C1 N1 Nb1 Ti1 [No. 160]
functional: SCAN
volume per atom: 10.4 Å3/atom

ordered GaP₀.₂₅As₀.₅Sb₀.₂₅ [No. 6]
functional: PET-MAD-S 1.6 (machine-learned potential)
volume per atom: 23.5 Å3/atom

Hf3Nb3C2N4 [C2/m]
functional: DFT (r2SCAN)
volume per atom: 11.4 Å3/atom

B20 iron monosilicide
functional: CHGNet 0.3.0 (machine-learned potential)
volume per atom: 10.9 Å3/atom

Ge1 N2 O1 Si1 [No. 4]
functional: DFT (PBE)
volume per atom: 13.2 Å3/atom

Al1 Nb2 O8 Sc1 [No. 8]
functional: MACE-MPA-0 (machine-learned potential)
volume per atom: 13.3 Å3/atom

Ag1 Au1 Zn6 [No. 166]
functional: DFT (PBE)
volume per atom: 15.6 Å3/atom

Hg3 Sb1 [No. 47], at 8 gigapascals
functional: SCAN
volume per atom: 22.4 Å3/atom

ordered Sn₀.₂₅Si₀.₇₅O₂ [No. 65], uniaxially strained by -2.4% along [001]
functional: DFT-LDA
volume per atom: 8.6 Å3/atom

wurtzite magnesium telluride [No. 186]
functional: DFT (PBEsol)
volume per atom: 33.4 Å3/atom
measured: volume = 33.00 Å³/atom (diffraction)

CdZn3Se4 [Pmm2], +2.4% biaxial strain in the (100) plane
functional: DFT (PBE)
volume per atom: 25.8 Å3/atom

Ta [Im-3m]
functional: DFT (PBEsol)
volume per atom: 17.7 Å3/atom
measured: volume = 18.06 Å³/atom (diffraction)

L12 TiCo3 [Pm-3m]
functional: MACE-MPA-0 (machine-learned potential)
volume per atom: 11.7 Å3/atom
measured: volume = 11.80 Å³/atom (diffraction)

V3PdCu3Mg [P4mm]
functional: PET-MAD-S 1.6 (machine-learned potential)
volume per atom: 13.6 Å3/atom

GeSnO3 [Amm2]
functional: MACE-MPA-0 (machine-learned potential)
volume per atom: 13.9 Å3/atom

Ca2ScNbO6 [P4/mmm]
functional: DFT (PBEsol)
volume per atom: 12.8 Å3/atom

ordered Zr₀.₅Ti₀.₅Si [No. 11], biaxially strained by +0.5% in the (100) plane
functional: PET-OMat-S (machine-learned potential)
volume per atom: 16.6 Å3/atom

B2 O7 Pb1 Sc2 [No. 155]
functional: MACE-MPA-0 (machine-learned potential)
volume per atom: 17.2 Å3/atom

La2FeCoSi2 [P-4m2]
functional: PET-OMat-S (machine-learned potential)
volume per atom: 19.9 Å3/atom

ordered InGa₀.₅Al₀.₅O₃ [No. 8], uniaxially strained by -3% along [010]
functional: MACE-MPA-0+D3(BJ) (machine-learned potential)
volume per atom: 11.6 Å3/atom

Ag1 Bi1 Eu1 [No. 194], biaxially strained by +3% in the (0001) plane
functional: PET-OMat-S (machine-learned potential)
volume per atom: 29.8 Å3/atom
measured: unstrained Ag1 Bi1 Eu1 (P63/mmc): volume = 27.94 Å³/atom (diffraction)

N3 Ti2 Zr1 [No. 12], biaxially strained by -1.2% in the (010) plane
functional: DFT (PBEsol)
volume per atom: 10.0 Å3/atom

B1 La1 Pt3 [No. 191]
functional: DFT (PBEsol)
volume per atom: 16.4 Å3/atom

thallium hexachlorostannate (Tl₂SnCl₆) [No. 225], biaxially strained by -0.8% in the (110) plane
functional: PET-MAD-S 1.6 (machine-learned potential)
volume per atom: 27.7 Å3/atom
measured: unstrained Tl2SnCl6 (Fm-3m): volume = 27.53 Å³/atom (diffraction)